1. B20 RuGe (space group P2_13), Cd_Ru center, site fraction 1/16: revPBE0 (remark: doubtful) calculated largest energy gap near the Fermi level 1.151 eV, calculated HOMO-LUMO gap 1.151 eV; vs experiment: undoped RuGe (B20 cubic, P213): band gap 0.15 eV (ceramic, electrical resistivity)
2. HgC4N2H4Br2 (space group C2/m), Va_H (q = 0) center, cell size N_atoms = 26: HSE06+D3 calculated largest energy gap near the Fermi level 2.827 eV, calculated HOMO-LUMO gap 2.827 eV, net spin magnetization integrated over the cell 1 μB, largest local magnetic moment (spin contribution) 0.445 μB